Within PBEsol, AlB₄N₅ [R3m] (+0.5% biaxial strain in the (0001) plane) is found to have a V/N of 6.8 Å³ per atom.
Na₂YAsO₄ [P2/m] was studied in vdW-DF2, where its K0 equals 83 GPa.
CsRb4Cl5 [Immm] was studied in r²SCAN+D3(BJ)-ATM, where its enthalpy of formation equals -2.28 eV atom⁻¹.
K₂AgIrCl₆ [P3̄m1] was studied in SOGGA11, where its theoretical direct gap Eg,dir equals 1.795 eV.
Within r2SCAN, Ba2MgIn3 [Cm] (at 0.5 GPa) (remark: without LO-TO splitting) is found to have a highest Γ-point phonon frequency of 218 cm⁻¹.
Within vdW-DF3-opt1, Cu₇Si [Fm3̄m] is found to have a V/N of 11.4 Å³ per atom.
CsCl-type YZn was studied in PBEsol, where its V/N equals 21.8 Å³ per atom. Experiment gives YZn (Pm-3m) a volume of 22.56 Å³/atom (diffraction).
Within WC, CdNbPd₂ [P4/mmm] is found to have a near-Fermi-level density of states (DOS, window half-width ≈ 0.2 eV) of 0.505 states/eV per atom and an average electron speed at the Fermi level of 5.257 10⁵ m/s.
MgHg₃ZnTe₅ [R3m] (+2.4% uniaxial strain along [11-20]) was studied in MACE-MPA-0 (machine-learned potential) (remark: without LO-TO splitting), where its highest Γ-point phonon frequency equals 245 cm⁻¹.
Within SevenNet-l3i5 (machine-learned potential), Er₂In₂S [R3̄m] (remark: without LO-TO splitting) is found to have a highest Γ-point phonon frequency of 314 cm⁻¹.
PtS [P4₂/m] (+1.5% biaxial strain in the (001) plane) was studied in PBEsol, where its strain energy per atom equals 5.726 meV atom⁻¹ and its average in-plane stress (σxx + σyy)/2 (tensile > 0) equals 3.582 GPa.
Within PBEsol, RbLuSe₂ [R3̄m] (on the lattice of RbLaSe2) is found to have an average nearest-neighbour interatomic distance of 3.081 Å and an average distance from the Lu site to its 6 nearest neighbors of 2.921 Å.
Sr3VAsO8 [R3m] was studied in r²SCAN+D3(BJ)-ATM, where its enthalpy of formation equals -2.86 eV atom⁻¹.
AgCd2GaSe2S2 [Fmm2] was studied in PBEsol, where its electron effective mass m* equals 0.08 mₑ.
Within r2SCAN, AgCd₂AlS₄ [I4̄2m] is found to have a theoretical density of 4.353 g/cm^3, an average nearest-neighbour interatomic distance of 2.370 Å, a unit cell dimension a of 5.817 Å, a c-axis length of 11.00 Å and an average distance from the Cd site to its 4 nearest neighbors of 2.539 Å.
PdIn [Pm-3m] was studied in HSE06, where its V/N equals 17.5 Å³ per atom.
Sn₄Se₃Te [R3̄m] (+1.5% biaxial strain in the (0001) plane) was studied in HSE06, where its theoretical band gap Eg equals 0.00 eV.
Na₂ScInBr₆ [R3] was studied in PET-MAD-S 1.6 (machine-learned potential), where its lowest zone-center optical phonon frequency (negative if imaginary) equals 38.57 cm⁻¹.
Within r2SCAN, Mg4IrCu [I422] (remark: without LO-TO splitting) is found to have a highest Γ-point phonon frequency of 300 cm⁻¹.
Within HSE06, Li₃Ti₃Ir₃SnSi₂ [Imm2] (+1.5% biaxial strain in the (100) plane) is found to have a theoretical band gap Eg of 1.74 eV.
SrCaAgBi [F4̄3m] was studied in PET-OMAD-S (machine-learned potential) (remark: without LO-TO splitting), where its highest Γ-point phonon frequency equals 145 cm⁻¹.
Within SevenNet-l3i5 (machine-learned potential), InGa4N3Sb2 [R3m] is found to have a V/N of 18.0 Å³ per atom.
Within SevenNet-l3i5 (machine-learned potential), Fe₂Ni₃Cu [P4/mmm] is found to have an elastic stiffness constant C44 of 94.45 GPa, a Hill-averaged Poisson ratio of 0.316, a vL (polycrystal) of 5.270 km/s, an isotropic aggregate VS of 2.735 km/s and a Debye temperature from elastic constants of 403.8 K.
Be4S3O [Amm2] was studied in HLE16, where its harmonic average of the effective mass of holes over crystal directions equals 0.651 mₑ.
Within optB88-vdW, ScRhPt2 [P4/mmm] is found to have a near-Fermi-level density of states (DOS, window half-width ≈ 0.2 eV) of 0.899 states/eV per atom and an average electron speed at the Fermi level of 4.033 10⁵ m/s.
KNa₂AsS₄ [I4̄2m] was studied in PBEsol, where its static relative permittivity equals 8.9.
InAl₂Ga₂As₅ [Imm2] was studied in HSE06, where its theoretical band gap Eg equals 1.61 eV.
CoBi₂O₆ [P3̄1m] (+2.4% uniaxial strain along [0001]) was studied in r2SCAN, where its theoretical density equals 8.304 g/cm^3.
Within r2SCAN, K₂HSBr [P2₁/m] is found to have a static relative permittivity of 5.3.
TaRu7 [P-6m2] was studied in optB86b-vdW, where its V/N equals 14.0 Å³ per atom.
Within rVV10, Hf₂SnSe₆ [P3̄m1] (remark: without LO-TO splitting) is found to have a highest Γ-point phonon frequency of 244 cm⁻¹.
Within MACE-MPA-0 (machine-learned potential), Co2PtAl3 [P4/mmm] (remark: doubtful: it relaxed to a cell whose proportions differ from the given one's by over 8%) is found to have a lowest zone-center optical phonon frequency (negative if imaginary) of 88.13 cm⁻¹.